First-principles data

Q: What does hybrid DFT (HSE06) give for CdCN2 [R-3m] (-1.5% uniaxial strain along [11-20])?
A: The calculated smallest direct gap is 3.702 eV.

Task: estimate the DFT (r2SCAN) result for ordered HgIn$_{0.5}$Al$_{0.5}$Br$_{2}$ [Cm, monoclinic].
Answer: calculated smallest direct gap 2.014 eV

Q: What does AM05 give for B1 aluminum nitride (ε$_{biax}$ = -2% in the (110) plane)?
A: The calculated smallest direct gap is 6.060 eV.
In the lab, AlN (F-43m) shows a smallest direct gap of 5.93 eV (film, spectroscopic ellipsometry).

Q: What does hybrid DFT (HSE06) give for LuTaO$_{4}$ (lutetium tantalate) [Cmc2$_{1}$, orthorhombic] (fixed LaTaO$_{4}$ cell)?
A: The calculated smallest direct gap is 5.372 eV.

Task: estimate the DFT (LDA) result for ordered AlP$_{0.5}$As$_{0.5}$ [P$\bar{4}$m2, tetragonal] (under biaxial strain of -3% in the (110) plane, other dimensions fixed).
Answer: calculated smallest direct gap 1.151 eV

Q: What does GW (G0W0 from HSE06) give for GaAlNAs [Cc]?
A: The calculated smallest direct gap is 2.300 eV.

Q: What does hybrid DFT (HSE06) give for Cs$_{2}$KOI [P4/mmm, tetragonal]?
A: The calculated smallest direct gap is 1.554 eV.

Q: What does hybrid DFT (HSE06) give for Sr$_{2}$AgAs [Fm$\bar{3}$m, cubic]?
A: The calculated smallest direct gap is 0.460 eV.